When LaBiAl2O6 (space group I-42m) (at 1.5 GPa) is calculated with PBE+U, the cell volume per atom is 11.0 Å^3/atom.
We ran r2SCAN meta-GGA on In3GaTe4 (space group I422) (+1% biaxial strain in the (001) plane) and found that its cell volume per atom is 32.7 Å^3/atom.
Experiment gives La3InN (Pm-3m) a volume of 26.96 Å³/atom (diffraction). We ran GGA-PBEsol on antiperovskite La3InN and found that its cell volume per atom is 26.0 Å^3/atom.
We ran GGA-PBE on Mg3CdO4 (space group C2/m) and found that its cell volume per atom is 10.7 Å^3/atom.
We ran PBE+D3(BJ) on SrZn2N2 (space group P-3m1) and found that its cell volume per atom is 13.5 Å^3/atom.
When Y2GaAlO6 (space group R3) is calculated with GGA-PBEsol, the cell volume per atom is 11.5 Å^3/atom.
We ran PBE+D3(BJ) on Ga2AlAs3 (space group Imm2) and found that its cell volume per atom is 23.1 Å^3/atom.
When HfV3O8 (space group P-4m2) is calculated with GGA-PBEsol, the cell volume per atom is 9.6 Å^3/atom.
When NaLaSn2O6 (space group P4/mmm) is calculated with LAK, the cell volume per atom is 13.5 Å^3/atom.
We ran GFN1-xTB (tight binding) on Si9C (space group Cm) and found that its cell volume per atom is 19.4 Å^3/atom.
In the lab, unstrained WO3 (P21/c) shows a volume of 13.24 Å³/atom (diffraction). When WO3 (space group Pm-3m) (-2.4% uniaxial strain along [111]) is calculated with GGA-PBEsol, the cell volume per atom is 13.7 Å^3/atom.
When Ni2PCl (space group P3m1) is calculated with GGA-PBE, the cell volume per atom is 15.9 Å^3/atom.
When VSnS4 (space group Cmmm) is calculated with PET-OMat-S (machine-learned potential), the cell volume per atom is 21.0 Å^3/atom.
We ran GFN1-xTB (tight binding) on Si5GeN8 (space group Pm) (-1.5% biaxial strain in the (001) plane) and found that its cell volume per atom is 11.4 Å^3/atom.
When cubic CsGeBr3 (space group Pm-3m) is calculated with GGA-PBEsol, the cell volume per atom is 33.1 Å^3/atom.
We ran GGA-PBEsol on Ti3Mn3InSb (space group Amm2) (+0.8% biaxial strain in the (001) plane) (remark: doubtful) and found that its cell volume per atom is 15.6 Å^3/atom.
When FeCoB2 (space group P21/m) (+4.5% uniaxial strain along [001]) is calculated with MACE-MPA-0 (machine-learned potential), the cell volume per atom is 7.9 Å^3/atom.
Experiment gives unstrained ScAlO3 (Pnma) a volume of 9.30 Å³/atom (diffraction). We ran rigid-ion Morse (force field) on ScAlO3 perovskite (space group Pnma) (-1.5% biaxial strain in the (010) plane) and found that its cell volume per atom is 9.4 Å^3/atom.
We ran rSCAN on In2AlAs2Sb (space group P3m1) and found that its cell volume per atom is 28.6 Å^3/atom.
We ran r2SCAN meta-GGA on Cu2V3S6Te (space group P-62m) and found that its cell volume per atom is 16.7 Å^3/atom.
We ran PBE+D3(BJ) on InBNSb (space group Cm) (at 1 GPa) and found that its cell volume per atom is 17.6 Å^3/atom.
We ran GFN1-xTB (tight binding) on B2NP (space group P-6m2) (at 3 GPa) (remark: doubtful: it relaxed to a cell whose proportions differ from the given one's by over 8%) and found that its cell volume per atom is 10.9 Å^3/atom.
We ran MACE-MPA-0 (machine-learned potential) on Hg2SeTe (space group P3m1) (at 8 GPa) and found that its cell volume per atom is 29.3 Å^3/atom.
We ran DFT-LDA on CsPt2Se3 (space group R-3m) and found that its cell volume per atom is 27.0 Å^3/atom.
We ran DFT-LDA on NbMo (space group Cmmm) and found that its cell volume per atom is 16.0 Å^3/atom.
When SiGeO4 (space group P21) is calculated with GGA-PBE, the cell volume per atom is 16.1 Å^3/atom.
When PbHgTe2 (space group R-3m) is calculated with GGA-PBEsol, the cell volume per atom is 30.1 Å^3/atom.
When GaBNP (space group P-6m2) (-2.4% biaxial strain in the (0001) plane) is calculated with PBE+D3(BJ), the cell volume per atom is 14.2 Å^3/atom.
We ran WC on Ba4BiAs (space group Cmcm) (+0.75% biaxial strain in the (100) plane) and found that its cell volume per atom is 39.8 Å^3/atom.
When YSc6InN8 (space group C2/m) (+1.5% biaxial strain in the (001) plane) is calculated with GGA-PBEsol, the cell volume per atom is 12.0 Å^3/atom.
We ran GGA-PBEsol on Ru2CuNi (space group Pmmm) (+1.5% biaxial strain in the (001) plane) and found that its cell volume per atom is 12.4 Å^3/atom.
When Be2YNbSi2 (space group P-3m1) is calculated with GGA-PBE, the cell volume per atom is 15.0 Å^3/atom.